Calculated properties

According to r2SCAN, a substitutional Cl impurity at the O site (2-fold site) in sanmartinite (ZnWO$_{4}$) (1-in-16 replacement) has a calculated largest E$_{g}$ near the Fermi energy of 2.559 eV and a calculated E$_{LUMO}$ − E$_{HOMO}$ of 0.760 eV.
At the MS2 level, the (001) surface of TiGeO4 (I41/a) (10.2 Å film) shows a calculated band gap of 2.95 eV.
At the revPBE level, a (0001) slab of hexagonal TaSi$_{2}$ (d$_{slab}$ = 6.6 Å) shows a workfunction of 4.08 eV. In experiments on TaSi2 (P6422), the work function is 4.75 eV.
At the PBEsol level, a (100) slab of HfSiSe (P4/nmm) (d$_{slab}$ = 3.6 Å) shows a VBM depth below vacuum of 4.87 eV.
According to HSE06@PBE, a (110) slab of rock-salt BaTe (d$_{slab}$ = 22.6 Å) has a calculated smallest valence-to-conduction band gap at the same k-point of 2.023 eV.
According to MACE-MPA-0+D3(BJ) (machine-learned potential), a neutral O interstitial in HfZr2S6 (P-3m1) (36-atom cell, from the pure elements) has an E$_{f}$ of -1.64 eV.
According to SCAN, BeZnO$_{2}$ (I$\bar{4}$2d) has a calculated band gap of 3.32 eV.
At the PBEsol level, the neutral Ta self-interstitial in TaNbSi$_{2}$C$_{4}$ (P3m1) (32-atom simulation cell, with respect to the elemental phases) shows an E$_{f}$ of 1.44 eV.
At the PBE+D3(BJ) level, Br substituting for S (site 4 of 6) in YBi2SbS6 (Cm) (16.7% Br) shows a calculated largest E$_{g}$ near the Fermi energy of 0.693 eV and a calculated E$_{LUMO}$ − E$_{HOMO}$ of 0.000 eV.
According to r2SCAN, a 2D sheet of Cr$_{2}$MoS$_{6}$ (C2/m) (2L) (remark: doubtful) has a workfunction of 5.93 eV.
According to r2SCAN, a neutral N interstitial in Pt$_{2}$Sn$_{3}$ (P6$_{3}$/mmc) (30-atom cell, Pt-rich growth conditions) (remark: doubtful: it includes the strain energy of another functional's geometry) has an E$_{f}$ of 2.76 eV.
At the EAM (force field) level, a (010) slab of TaMo$_{4}$ (Fmmm) (d$_{slab}$ = 9.1 Å) shows a γ$_{surf}$ of 2.14 J m⁻².
According to LDA, the (010) surface of BiSeI (Pnma) (4.2 Å film) has an EA of 4.33 eV. Experiment gives BiSeI (Pnma) an electron affinity of 4.1 eV (film, UPS ionisation energy minus the measured optical gap).
According to PBE, the (001) surface of Th2S3-type Ti2O3 (Pnma) (12.3 Å film) has a γ$_{surf}$ of 1.76 J m⁻².
At the r2SCAN+rVV10 level, the (100) surface of ZrO2 (Pca21) (8.0 Å film) (remark: doubtful: the cells may differ in a second way, such as a distortion that only some of them made, so their differences needn't come from the stated change) shows an EA of 3.62 eV. Experimentally, ZrO2 (phase not stated) has an electron affinity of 2.07 eV.
According to PBE, ScSbGa$_{2}$YN$_{5}$ (Imm2) has a DOS near E$_{F}$ (about ±0.4 eV) of 0.197 states/eV per atom.
According to r2SCAN, the (110) surface of CsCl-type LiAg (Pm-3m) (4.4 Å film) has a γ$_{surf}$ of 0.66 J m⁻².
According to PBEsol, the (10-10) surface of AlInO3 (P63/mmc) (11.3 Å film) has an EA of 4.29 eV.
At the PBEsol level, SrLa (P$\bar{6}$m2) shows a compression modulus of 21 GPa.
According to HSE06@PBE, a (10$\bar{1}$0) slab of AlN (around 8 Å in thickness) has a calculated smallest valence-to-conduction band gap at the same k-point of 3.916 eV.
At the SevenNet-0 (machine-learned potential) level, a (110) slab of Mg$_{2}$Pb (Fm$\bar{3}$m) (d$_{slab}$ = 4.9 Å) shows a γ$_{surf}$ of 0.43 J m⁻².
At the PBEsol level, a (001) slab of MoSi2-type AlAu$_{2}$ (d$_{slab}$ = 4.4 Å) shows a mean nearest-neighbour distance of 2.742 Å, a vertical distance between the film's topmost and bottommost nuclei of 2.820 Å and a shortest interatomic distance d$_{min}$ of 2.742 Å.
According to PET-MAD-S 1.6 (machine-learned potential), a neutral Te vacancy (site 2 of 3) in Cd5Se2Te3 (Cm) (30-atom cell, from the pure elements) has an E$_{f}$ of 2.78 eV.
According to WC, a (100) slab of gamma-TiCu (P4/nmm) (d$_{slab}$ = 6.2 Å) has a calculated band gap of 0.00 eV.